Simulation summary

HSEsol predicts that InGa4AlSb6 (P3m1, trigonal) (-1.5% axial strain in the [11-20] direction) has a computed band gap of 0.35 eV. r2SCAN meta-GGA predicts that Cs2Mg2Si2O7 (P-31m) (remark: without LO-TO splitting) has a highest zone-center phonon of 862 cm⁻¹. WC predicts that HfCu (P4/nmm, tetragonal) (constrained to the HfPd lattice) has a density of states within about 0.2 eV of the Fermi level of 0.574 states/eV per atom and a mean Fermi velocity of 4.375 10⁵ m/s. DFT-LDA gives Ti4AlGeN2 (P-6m2, hexagonal) a volume of 12.4 Å³ per atom. SevenNet-l3i5 (machine-learned potential) gives Hf2Zr3Rh (R-3m, rhombohedral) a shear modulus (Hill average) of 19.83 GPa, a Young's modulus (Hill average) of 56.24 GPa, an elastic constant C11 of 136.1 GPa, an elastic constant C12 of 94.35 GPa, an elastic constant C13 of 102.9 GPa and an elastic constant C33 of 172.3 GPa. r2SCAN meta-GGA predicts that Na2PdF6 (P-3m1, trigonal) has a computed band gap of 2.39 eV. DFT (PBEsol) predicts that FeAuF6 (R-3, rhombohedral) ((10-10)-plane biaxial strain: +1.6%, cell clamped out of plane) has a magnetic moment of 0.38 μB per atom. WC gives TiNbRu3Ag (Amm2, orthorhombic) a density of states within about 0.2 eV of the Fermi level of 0.622 states/eV per atom. rSCAN predicts that BaCaNi2Si2 (P4mm) has a density of states within about 0.4 eV of the Fermi level of 0.675 states/eV per atom. DFT-LDA predicts that Co2B (dicobalt boride) (I4/mcm, tetragonal) has a density of states within about 0.2 eV of the Fermi level of 1.104 states/eV per atom, a spin polarisation near the Fermi level of -46.35 % and a largest spin moment on one atom of 0.725 μB. Experimentally, it has an ordered moment of 0.8 μB (tetragonal CuAl2-type, for Co). HISS gives In3Al2P5 (I-4m2, tetragonal) ((001)-plane biaxial strain: +2%, cell clamped out of plane) a computed smallest direct gap of 2.303 eV. Measurements on In3Al2P5 (alloy, P63mc) find a band gap of 2.23 eV (nanostructure, 300 K, photoluminescence). DFT (PBEsol) predicts that Be6S5O (P31m, trigonal) ((0001) biaxial strain, ε = +1.6%) has a static dielectric constant of 8.2. r2SCAN meta-GGA gives Ba2Ag2S3O (Fmmm, orthorhombic) a computed band gap of 0.00 eV. r2SCAN meta-GGA gives Sr2Au (Pnnm, orthorhombic) a lattice constant a of 7.252 Å, a lattice constant b of 7.589 Å, a lattice constant c of 4.530 Å, a density of 4.958 g/cm³ and a mean distance to the nearest neighbour of 3.124 Å. DFT (PBEsol) gives LaSc2Ga3 (P4/mmm, tetragonal) ((001) biaxial strain, ε = -1.6%) a density of states within about 0.2 eV of the Fermi level of 0.504 states/eV per atom, an energy relative to the unstrained cell of 3.216 meV/atom and a mean in-plane stress, positive in tension of -1.549 GPa. PET-MAD-S 1.6 (machine-learned potential) predicts that Ca2MgF6 (I4/mmm) (remark: without LO-TO splitting) has a highest zone-center phonon of 651 cm⁻¹.